Computed values

Formula & Symmetry & Case & Method & Remark & Result & expt. \\
\hline
RbKPdBr$_{4}$ & Pmmm & P = 1.5 GPa & HSE06 & - & calculated smallest direct gap 2.586 eV & - \\
ScAlRh2 & Fm-3m & - & MS2 & - & calculated band gap 0.00 eV & - \\
Ga$_{5}$Al$_{2}$P$_{3}$Sb$_{4}$ & R3m & P = 4.5 GPa & r2SCAN & - & lowest optical phonon at the zone centre (negative if imaginary) 30.20 cm⁻¹ & - \\
MnCo & Pm$\bar{3}$m & - & r2SCAN & - & volume 11.5 Å³ per atom & - \\
InAl$_{3}$AsBi$_{3}$ & R3m & - & HSE06 & - & calculated band gap 0.00 eV & - \\
Ti$_{2}$W$_{7}$ & P$\bar{3}$m1 & - & optB88-vdW & - & volume 16.0 Å³ per atom & - \\
BaLu$_{2}$O$_{4}$ & Fd$\bar{3}$m & at the lattice parameters of BaY$_{2}$O$_{4}$ & r2SCAN50 & - & calculated smallest direct gap 7.976 eV & - \\
FeIr$_{2}$Cd$_{3}$ & P4/mmm & - & MACE-MPA-0 (machine-learned potential) & not the ground state & lowest optical phonon at the zone centre (negative if imaginary) 72.60 cm⁻¹ & - \\
Mg$_{2}$SiGePSb$_{3}$ & P1 & - & PET-OMAD-S (machine-learned potential) & - & formation energy -0.10 eV per atom & - \\
Sb$_{4}$Se$_{4}$I$_{3}$Cl & Cm & - & evGW0@r2SCAN & - & calculated band gap 1.10 eV & - \\
rhombohedral Sb & R$\bar{3}$m & +1% biaxial strain parallel to (11$\bar{2}$0) & r2SCAN & - & lattice constant a 4.367 Å; lattice constant c 11.74 Å; density 6.308 g/cm³; mean distance to the nearest neighbour 2.921 Å; shortest distance from Sb to its first shell of neighbours 2.921 Å; longest distance from Sb to its first shell of neighbours 2.934 Å & unstrained Sb (hexagonal, R-3m): density 6.69 g/cm³ (293 K); unstrained Sb (rhombohedral, R-3m): a = 4.31, c = 11.25 Å \\
BaY & P6$_{3}$/mmc & - & r2SCAN & - & volume 42.8 Å³ per atom & - \\
cubic TiS2 & Fd-3m & - & r2SCAN & - & formation energy -1.50 eV per atom & TiS2 (P-3m1): formation enthalpy -426.9 kJ/mol (powder, combustion calorimetry) \\
SrBa2Br5Cl & Cm & - & r2SCAN & - & density 4.086 g/cm³; mean distance to the nearest neighbour 3.205 Å; lattice constant a 17.71 Å; lattice constant b 5.344 Å; lattice constant c 7.570 Å; β of the conventional cell 115.3 ° & - \\
K2CdHgSb2 & P-6m2 & - & mBEEF & - & formation energy -0.50 eV per atom & - \\
CoSi$_{2}$ & I4/mcm & - & SevenNet-0 (machine-learned potential) & - & formation energy -0.37 eV per atom & CoSi2 (Fm-3m): formation enthalpy -24.6 kcal/mol (298 K) \\